First-principles data

TiHfGe (P31m), neutral missing Ti atom, 27-atom simulation cell, with respect to the elemental phases by GGA-PBEsol → defect formation enthalpy ΔH_f 2.84 eV
PtSnHfS6 (P312), two-dimensional structure, 4L by HSE (remark: doubtful: the cell may not be fully relaxed) → ionization potential (IP) 7.09 eV
ZnNi6Ru (P4/mmm) by GGA-PBEsol → density of states N(E) averaged over approximately E_F ± 0.4 eV 1.384 states/eV per atom
(100) NbRuO4 surface (P-421m), 9.6-Å-thick slab by r2SCAN+D3(BJ)-ATM → surface energy γ 1.64 J m⁻²
Ir3Ru2NiBa3Sb6 (F222) by r²SCAN → volumetric mass density 8.808 g cm⁻³, mean distance to the closest neighbouring atom 2.776 Å, length of lattice vector a 6.154 Å, lattice constant b 13.31 Å, length of lattice vector c 18.23 Å, mean separation ⟨d⟩ between antimony and its 4 closest neighbors 2.584 Å
Be2SrPAs (I4mm) by LDA → electron effective mass 0.68 m_0
Bi2ZnO6 (P-31m), neutral antisite Zn on the Bi sublattice, 27-atom simulation cell, with respect to the elemental phases by MACE-MPA-0 (machine-learned potential) → defect formation enthalpy ΔH_f 2.30 eV
BeAg2SnTe2S2 (C2) by HSE → energy relative to the composition-weighted average of BeAg2SnS4 and BeAg2SnTe4 in their I-4 forms 32.62 meV per atom
YInSn (P3m1) by MACE-MPA-0 (machine-learned potential) → stiffness matrix element C44 36.20 GPa, Poisson's ratio from the Hill-averaged bulk and shear moduli 0.300, polycrystalline P-wave velocity 3.733 km s⁻¹, transverse sound velocity v_t of the polycrystalline aggregate 1.996 km s⁻¹, elastic Debye temperature θ_D 220.2 K
Y5CuGa4 (P4/mmm) by LDA (remark: doubtful: it includes the strain energy of another functional's geometry) → formation energy from the elements -0.56 eV/atom
CrNb5 (Cmmm), neutral H in an interstitial position, supercell of 24 atoms, under chromium-rich conditions by GGA-PBEsol → defect formation enthalpy ΔH_f -0.47 eV
Zn3GeSb4 (I-42m), neutral antisite Sb on the Zn sublattice (site 1 of 2), supercell of 32 atoms by HSE12 → density of states N(E) averaged over approximately E_F ± 0.4 eV 0.313 states/eV per atom
ZnCuP2O7 (C2), O-site F (site 1 of 4), substitution level 1/28 by BEEF-vdW (remark: doubtful: it includes the strain energy of another functional's geometry) → substitution energy 0.07 eV
Yb2Sn (P63/mmc), neutral Sn-on-Yb antisite (11-fold site), 36-atom cell by r²SCAN → density of states N(E) averaged over approximately E_F ± 0.4 eV 0.169 states/eV per atom
(001) Au2NiLa surface (Cmcm), 15.0-Å-thick slab by HSE → work function 4.21 eV
(10-11) Ni8Ta5 surface (R-3m), 4.1-Å-thick slab by EAM (force field) → surface energy γ 1.87 J m⁻²
FeB (Cmcm) by HSE → density of states N(E) averaged over approximately E_F ± 0.4 eV 0.240 states/eV per atom, degree of spin polarisation around E_F -20.80 %, largest on-site spin moment 3.004 Bohr magnetons [lab value: FeB (Pnma): ordered moment 1.1 μB (for Fe, 4 K, magnetisation)]
RbKNaSb (P-3m1), As substituting for Sb, 1 in 8 by PBEsol+D3(BJ) (remark: doubtful: it includes the strain energy of another functional's geometry) → substitution energy 0.28 eV
Pt4TaHf3Si4 (Pm) by PET-OMAD-S (machine-learned potential) → volume 15.5 Å3/atom
(110) ordered Mg0.5Cd0.5S0.5Se0.5 surface (P4/mmm), 8.2-Å-thick slab by r²SCAN → ionization potential (IP) 5.00 eV
USeO5 (P21/m), sheet, 2 layers by r2SCAN+D3(BJ) → ionization potential (IP) 7.33 eV
ZnCu2SiS4 (Pmn21), Zn-site Cr, substitution level 1/4 by r²SCAN → length of lattice vector a 7.403 Å, lattice constant b 6.346 Å, length of lattice vector c 6.134 Å, ⟨d⟩ from the doped site to its 4 NNs 2.398 Å, ΔV/V (per-atom volumes) 0.535 %
(010) YC surface (C2/m), 3.5-Å-thick slab by HSE12s → density of states N(E) averaged over approximately E_F ± 0.2 eV 0.731 states/eV per atom
Sc3Zr5N8 (R-3m), As substituting for N (next to 3 Sc and 3 Zr), 1 in 16 by r²SCAN → density of states N(E) averaged over approximately E_F ± 0.4 eV 0.269 states/eV per atom
WMo3P6SbAs (Cm) by HSE → density of states N(E) averaged over approximately E_F ± 0.4 eV 0.132 states/eV per atom, energy relative to the composition-weighted average of WMo3P6As2 and WMo3P6Sb2 in their Cm forms 2.862 meV per atom
wurtzite InAs (P63mc) by HSE → calculated widest band gap in the vicinity of the Fermi level 0.449 eV, calculated E_gap (HOMO-LUMO) 0.449 eV [lab value: InAs (wurtzite, P63mc): band gap 0.48 eV (nanostructure, 10 K, polarized photocurrent spectroscopy)]
BaTiS4 (C2/c), (001) surface, 5.6 Å film by HSE → conduction band minimum below the vacuum level 3.12 eV
(100) Al6NiCo5 surface (P2/m), 18.0-Å-thick slab by r2SCAN+rVV10 (remark: doubtful: it includes the strain energy of another functional's geometry) → surface energy γ 2.50 J m⁻²
VSn2PtS7Te (Cm) by GGA-PBEsol → calculated band gap 0.00 eV
AlPt2 (Pnma), Al-site Cd, substitution level 1/8 by HSE → density of states N(E) averaged over approximately E_F ± 0.4 eV 0.285 states/eV per atom
Ba2AuCu (Amm2), (010) surface, 6.8 Å film by AM05 (remark: doubtful: it includes the strain energy of another functional's geometry) → surface energy γ 0.82 J m⁻²
LiScC2O6 (R-3), neutral O vacancy, 30-atom cell, from the pure elements by r²SCAN → defect formation enthalpy ΔH_f 4.85 eV